{"compound": "anti-NiAs-type niobium mononitride", "system": "optimized from the NiAs prototype", "method": "r²SCAN", "bulk modulus B [GPa]": 322, "experiment": "NbN (hexagonal epsilon, P63/mmc): bulk modulus = 373 GPa (ceramic, 300 K, ultrasonic measurements)"}
{"compound": "BaPd2P2", "space_group": "I4/mmm", "system": "started as I4/mmm", "method": "PW91", "remark": "doubtful: it includes the strain energy of another functional's geometry", "relative energy E_rel (reference: P4/mmm structure) [meV per atom]": 59.91}
{"compound": "NiAuSn8", "space_group": "C222", "method": "r²SCAN", "enthalpy of formation [eV/atom]": 0.01}
{"compound": "Ta2CrC3", "space_group": "Immm", "system": "+2% biaxial strain in the (001) plane, other dimensions held", "method": "MACE-MPA-0 (machine-learned potential)", "strain energy E_s [meV per atom]": 17.14, "mean biaxial stress (tension positive) [GPa]": 12.58}
{"compound": "Pb2CGe", "space_group": "P-6m2", "method": "rev-vdW-DF2", "enthalpy of formation [eV/atom]": 1.53}
{"compound": "SnSiGe2", "space_group": "R3m", "method": "LDA", "density of electronic states g(E) within roughly 0.2 eV on either side of the Fermi level [states/eV per atom]": 0.032}
{"compound": "Pb2Si3CGe4", "space_group": "R3m", "system": "at 3 GPa", "method": "PBEsol", "average volume per atom [A^3/atom]": 21.4}
{"compound": "GaVGe2", "space_group": "R3m", "system": "at a pressure of 3 GPa", "method": "LDA", "density of electronic states g(E) within roughly 0.2 eV on either side of the Fermi level [states/eV per atom]": 0.695, "Fermi-surface average of v_F [10⁵ m/s]": 4.322}
{"compound": "Ga6AlN7", "space_group": "C2/m", "system": "biaxial ε_∥ = +0.5%, (100) plane", "method": "SevenNet-l3i5 (machine-learned potential)", "strain energy E_s [meV per atom]": 0.346, "mean biaxial stress (tension positive) [GPa]": 1.119}
{"compound": "hafnium germanate", "space_group": "P-4m2", "method": "SCAN", "calculated E_g [eV]": 1.73}
{"compound": "wurtzite indium(III) phosphide", "method": "LDA", "G_VRH [GPa]": 33.43, "polycrystalline Young's modulus (Hill) [GPa]": 86.63, "elastic stiffness coefficient c11 [GPa]": 118.9, "elastic stiffness coefficient c12 [GPa]": 51.90, "elastic stiffness coefficient c13 [GPa]": 39.18, "experiment": "InP (F-43m): shear modulus = 34 GPa, Young's modulus = 86 GPa"}
{"compound": "Mn2Fe2V2O9", "space_group": "P-3c1", "method": "r²SCAN", "magnetic moment [μ_B/atom]": 0.00}
{"compound": "indium monosulfide", "space_group": "Fm-3m", "system": "cell parameters taken from InSe", "method": "PBEsol", "average nearest-neighbour interatomic distance [Å]": 2.902, "average nearest-neighbor distance at the 6-coordinate S site [Å]": 2.902}
{"compound": "PbSiP2", "space_group": "P3m1", "system": "biaxial ε_∥ = +1.6%, (0001) plane", "method": "LDA (VWN)", "calculated direct gap E_g,dir [eV]": 0.564}
{"compound": "InAl3P2As2", "space_group": "P3m1", "method": "optB88-vdW", "average volume per atom [A^3/atom]": 23.6}
{"compound": "Ga3AlP4", "space_group": "R3m", "system": "at a pressure of 1.5 GPa", "method": "PBE", "hole effective mass m_h* harmonically averaged over directions [mₑ]": 0.264}